Simulation summary

Q: What does DFT-PBEsol give for Ba2N [R-3m]?
A: The lattice constant a is 3.920 Å and the lattice constant c is 22.45 Å.
Measurements on it find a = 4.029, c = 22.425 Å (293 K, diffraction).

Q: What does DFT-PBEsol give for Ti2ZrTaGe4Si4 [C222]?
A: The formation energy is -0.55 eV/atom.

Task: estimate the r2SCAN+D3(BJ) result for an ultrathin sheet of Hf2TiS3Se3 [Cm] (number of layers: 1).
Answer: ionization potential 5.94 eV

Task: estimate the DFT (LDA) result for a substitutional B atom (B_C) in a sheet of carbon (biaxial strain ε∥ = +2%, B doping level 12.5%) (remark: doubtful).
Answer: work function 5.84 eV

Q: What does DFT (LDA) give for a sheet of MoSTe [R3m] (1 layer)?
A: The electron effective mass is 0.66 m_e.

Q: What does PET-OMat-S (machine-learned potential) give for TaW2 [Fmmm]?
A: The formation energy is -0.07 eV/atom.

Task: estimate the DFT-r2SCAN result for Pt substituting for Cu in Cu2Al3 [P-3m1] (1 in 12).
Answer: substitution energy -2.40 eV

Task: estimate the DFT-r2SCAN result for TiNbRu2 [Fm-3m] (remark: doubtful).
Answer: density of states within about 0.2 eV of the Fermi level 0.794 states/eV per atom